DFT results

formula	symmetry	theory	remark	formation enthalpy [eV/atom]	observed
Cu2FeSnS4	I-42m	PET-OMat-S (machine-learned potential)	not the ground state	-0.3	formation enthalpy = -417.3 kJ/mol (298.15 K, calorimetry of reaction from binary sulfides)
Bi₂OPb₅Se	P4/mmm, No. 123	DFT (LDA)	doubtful: it includes the strain energy of another functional's geometry	-0.3	-
Mg4S2I3Br	Cm	r²SCAN+D3(BJ)-ATM	-	-1.6	-
ruthenium tantalum carbide Ru₂Ta₂C₃	C2/m, No. 12	MACE-MPA-0 (machine-learned potential)	-	-0.2	-
niobium zirconium platinum sulfide NbZrPt₂S₈	C2/m, No. 12	rVV10	-	-0.9	-
Ru2GeSi	P21	DFT-PBEsol	-	-0.5	-
hafnium chromium nitride Hf₂CrN	P6₃/mmc, No. 194	PET-OMat-S (machine-learned potential)	not the ground state	-0.7	-
Hg-Ti-Pt compound HgTiPt₆	P4/mmm, No. 123	vdW-DF-cx	doubtful: it includes the strain energy of another functional's geometry	-0.6	-
Ba2TlNbO6	I4/m	revTPSS	doubtful: it includes the strain energy of another functional's geometry	-2.4	-
barium titanium lead oxide Ba₂TiPbO₆	P4/mmm, No. 123	DFT (r2SCAN)	-	-2.7	-
HgSnZnSe3	P3m1	DFT (r2SCAN)	-	-0.4	-
As₂STe₂	P2/m, No. 10	SevenNet-0+D3(BJ) (machine-learned potential)	-	0.0	-